DFT results

ordered Sc0.25In0.75N (P4/mmm, no. 123), neutral indium vacancy (site 2 of 2), under -3% of biaxial strain in the (001) plane, 32-atom cell | DFT-PBE (remark: doubtful: the moment doesn't fit the electron count, so bands are partly filled on this k-mesh) | calculated largest gap near E_F: 0.294 eV | calculated energy gap between occupied and unoccupied states: 0.000 eV
Al1 Ga1 In1 N3 (Cm, no. 8), neutral indium vacancy (site 1 of 2), 24-atom cell | HSE06@PBE | calculated largest gap near E_F: 1.289 eV | calculated energy gap between occupied and unoccupied states: 1.289 eV | total spin magnetic moment of the cell: 3 μB | maximum spin magnetic moment on a single atom: 0.274 μB
monoclinic ferroelectric SnPS3, neutral sulfur vacancy (site 3 of 6), 40-atom cell | DFT-HSE06 | calculated largest gap near E_F: 2.485 eV | calculated energy gap between occupied and unoccupied states: 2.485 eV
CdZn3O4 (P3m1) | HSE06@PBE | calculated largest gap near E_F: 1.753 eV | calculated energy gap between occupied and unoccupied states: 1.753 eV [experiment: CdZn3O4 (alloy, P63mc): band gap = 2.46 eV (film, near-band-edge luminescence)]
K2TaNbO6 (Pm), neutral O vacancy (site 1 of 5), 30-atom cell | DFT-PBEsol (remark: doubtful: the moment doesn't fit the electron count, so bands are partly filled on this k-mesh) | calculated largest gap near E_F: 1.784 eV | calculated energy gap between occupied and unoccupied states: 0.000 eV [experiment: undoped KTa0.5Nb0.5O3 (alloy): band gap = 3.6 eV]
Ge1 Mg1 P2 (Pna2_1, no. 33) | PW91 | calculated largest gap near E_F: 1.418 eV | calculated energy gap between occupied and unoccupied states: 1.418 eV [experiment: Ge1 Mg1 P2 (sphalerite, F-43m): band gap = 2.0 eV]
paraelectric CsH2PO4, neutral cesium vacancy, 32-atom cell | DFT-PBEsol | calculated largest gap near E_F: 5.441 eV | calculated energy gap between occupied and unoccupied states: 0.059 eV
ordered Ge0.5Si0.5O2 (P-42_1m, no. 113), neutral oxygen vacancy (next to 1 Ge and 2 Si), 24-atom cell | DFT-PBEsol | calculated largest gap near E_F: 2.373 eV | calculated energy gap between occupied and unoccupied states: 2.373 eV
Hf1 Mn1 O3 (R3c, no. 161) | HSE03 | calculated largest gap near E_F: 4.280 eV | calculated energy gap between occupied and unoccupied states: 4.280 eV | maximum spin magnetic moment on a single atom: 4.052 μB
ordered W0.5Mo0.5Se1.5Te0.5 (P3m1, no. 156), bismuth substitutional on selenium (site 1 of 3), 1 in 12 | DFT (LDA) | calculated largest gap near E_F: 0.497 eV | calculated energy gap between occupied and unoccupied states: 0.000 eV
C (I4_1/amd, no. 141), neutral oxygen interstitial defect, under -1% of biaxial strain in the (001) plane, 32-atom cell | HSE06@PBE | calculated largest gap near E_F: 5.038 eV | calculated energy gap between occupied and unoccupied states: 5.038 eV [experiment: undoped C (phase not stated): band gap = 5.48 eV (0 K, indirect)]
ordered Mg0.5Zn0.5O (R-3m, no. 166) | DFT (LDA) | calculated largest gap near E_F: 2.366 eV | calculated energy gap between occupied and unoccupied states: 2.366 eV [experiment: Mg0.5Zn0.5O (alloy, P63mc): band gap = 4.5 eV (film)]